DFT results

Task: estimate the HSE06+D3(BJ)-ATM result for Ba2ScTaO6 [P4/mmm] (-1.2% biaxial strain in the (001) plane).
Answer: computed minimum direct band gap 2.647 eV
As measured, unstrained Ba2ScTaO6 (Fm-3m) has a band gap of 4.66 eV (powder, diffuse reflectance).

Task: estimate the GGA-PBEsol result for cuprite (Cu2O) (+2.4% (111) biaxial strain, out-of-plane dimension fixed).
Answer: mean biaxial stress (tension positive) 5.713 GPa

Q: What does rigid-ion Morse (force field) give for ordered Sn0.5Si0.5O2 [F-43m, no. 216]?
A: The bulk modulus B is 98 GPa.

Q: What does PET-OMat-S (machine-learned potential) give for zinc-blende InP [F-43m]?
A: The volume per atom is 26.5 Å³ per atom.
Measurements on InP (F-43m) find a volume of 25.41 Å³/atom (diffraction).

Task: estimate the GGA-PBEsol result for CuIn2Sn2 [C2/c].
Answer: unit-cell parameter a 6.222 angstrom, b lattice parameter 11.79 angstrom, c 6.213 angstrom, calculated density 7.730 g/cm3, mean distance to the closest neighbouring atom 2.724 angstrom and β (conventional cell) 90.71 °

Q: What does SevenNet-0 (machine-learned potential) give for Mg6ZnSe7 [R-3m, no. 166]?
A: The polycrystalline shear modulus in the Voigt-Reuss-Hill approximation is 27.39 GPa, the Hill-averaged Young's modulus is 72.42 GPa, the elastic stiffness constant C11 is 108.8 GPa, the elastic stiffness constant C12 is 50.96 GPa, the elastic stiffness constant C13 is 43.73 GPa and the elastic stiffness constant C33 is 116.7 GPa.

Q: What does PET-MAD-S 1.6 (machine-learned potential) give for elpasolite Cs2NaYCl6?
A: The volume per atom is 31.0 Å³ per atom.
As measured, it has a volume of 30.97 Å³/atom (diffraction).

Task: estimate the GW (G0W0@PBE) result for zinc-blende GaP.
Answer: computed electronic band gap 2.25 eV
In the lab, it shows a band gap of 2.26 eV (approximate).

Q: What does GGA-PBEsol give for TaTiN [P31m, no. 157]?
A: The volume per atom is 12.5 Å³ per atom.

Task: estimate the GGA-PBEsol result for Hg5S2Se2Te [I-4m2, no. 119] (at the lattice parameters of Cd5S2Se2Te).
Answer: computed electronic band gap 0.00 eV

Q: What does MACE-MPA-0 (machine-learned potential) give for Y2CoGa8 [P4/mmm] (+2% uniaxial strain along [001], other dimensions held)?
A: The energy relative to the unstrained structure is 2.836 meV atom⁻¹ and the uniaxial stress σ (positive in tension) is 2.418 GPa.

Q: What does r2SCAN+D3(BJ)-ATM give for Ga2Al2PAs3 [P-4m2, no. 115] (remark: doubtful)?
A: The effective mass of electrons is 0.33 m_0.

Task: estimate the GGA-PBEsol result for BiAsO4 [I-4, no. 82] (at 0.5 gigapascals).
Answer: computed electronic band gap 3.35 eV

Task: estimate the PBE+D3(BJ) result for anti-Ruddlesden-Popper Ba4Sb2O [I4/mmm] (+3% uniaxial strain along [110]).
Answer: computed electronic band gap 0.95 eV

Q: What does GGA-PBE give for cubic GeTe [Fm-3m, no. 225]?
A: The volume per atom is 27.1 Å³ per atom.
As measured, it has a volume of 27.27 Å³/atom (diffraction).

Q: What does PBEsol+D3 give for MgCdZn2O4 [P1, no. 1]?
A: The effective mass of electrons is 0.18 m_0.

Task: estimate the PET-OMat-S (machine-learned potential) result for CaBi2Pb [P4/mmm] (on the lattice of LaBi2Pb).
Answer: bulk modulus B 37 GPa

Task: estimate the HSE result for a freestanding sheet of BiSbSTe2.
Answer: computed electronic band gap 1.73 eV

Task: estimate the r²SCAN result for spinel Sc2MnSe4 (uniaxial strain ∥ [001]: -4.5%, transverse dimensions constant).
Answer: max. atomic spin moment m_s 4.290 Bohr magnetons
Measurements on unstrained Sc2MnSe4 (Fd-3m) find an ordered moment of 3.57 μB (for Mn, 1.25 K, neutron powder diffraction).

Q: What does GGA-PBEsol give for InScO3 [C2/m, no. 12] (at the lattice parameters of InGaO3)?
A: The direction-averaged hole mass m_h (harmonic mean) is 2.132 m_0.

Q: What does HSE06@PBE give for GaAlB2N4 [Cm] (-1.2% biaxial strain in the (001) plane)?
A: The computed electronic band gap is 5.29 eV.

Q: What does PBE0@PBE give for WMo3Se2Te6 [P-6m2, no. 187] (applied [11-20]–[1-100] shear of +3.38%)?
A: The computed minimum direct band gap is 1.762 eV.

Q: What does GGA-PBEsol give for KYAg8 [C2/m, no. 12] (ε_biax = -3% in the (001) plane)?
A: The DOS near E_F (about ±0.2 eV) is 0.354 states/eV per atom.

Q: What does MACE-MPA-0 (machine-learned potential) give for Hg2SbBr [P3m1, no. 156]?
A: The volume per atom is 32.3 Å³ per atom.

Q: What does PBE+D3(BJ) give for Al4TeSe2S [P3m1, no. 156] (-0.8% [1-100] uniaxial strain)?
A: The volume per atom is 25.0 Å³ per atom.

Task: estimate the GGA-PBE result for KLaZr2O6 [Amm2, no. 38].
Answer: unit-cell parameter a 8.380 angstrom, b lattice parameter 5.855 angstrom, c 5.915 angstrom, calculated density 5.223 g/cm3 and mean distance to the closest neighbouring atom 2.195 angstrom

Task: estimate the PBEsol+D3 result for ordered InSe0.5S0.5 [P6_3mc, no. 186].
Answer: computed minimum direct band gap 0.539 eV

Q: What does GGA-PBEsol give for PtNi3GeSi3 [Pm, no. 6] (+2.4% [010] uniaxial strain)?
A: The unit-cell parameter a is 5.200 angstrom, the b lattice parameter is 3.528 angstrom, the c is 5.680 angstrom, the calculated density is 8.415 g/cm3, the mean distance to the closest neighbouring atom is 2.318 angstrom and the shortest Pt–neighbor distance in the first coordination shell is 2.364 angstrom.

Task: estimate the PET-MAD-S 1.6+D3(BJ) (machine-learned potential) result for W3MoSe4Te4 [Pmm2, no. 25].
Answer: polycrystalline shear modulus in the Voigt-Reuss-Hill approximation 22.85 GPa, Hill-averaged Young's modulus 56.51 GPa and Poisson's ratio (Hill) 0.237

Task: estimate the revPBE result for Al2NP [R3m, no. 160] (ε_biax = -0.75% in the (0001) plane).
Answer: frequency of the lowest Γ-point optical mode (negative values denote imaginary frequencies) 151.3 cm⁻¹

Task: estimate the PET-OMAD-S+D3(BJ) (machine-learned potential) result for Cs2Pb2Cl3I3 [Pmm2, no. 25].
Answer: formation enthalpy -1.41 eV atom⁻¹

Task: estimate the r2SCAN+rVV10 result for Sn6C5Ge [P3m1] (remark: doubtful).
Answer: DOS near E_F (about ±0.4 eV) 0.180 states/eV per atom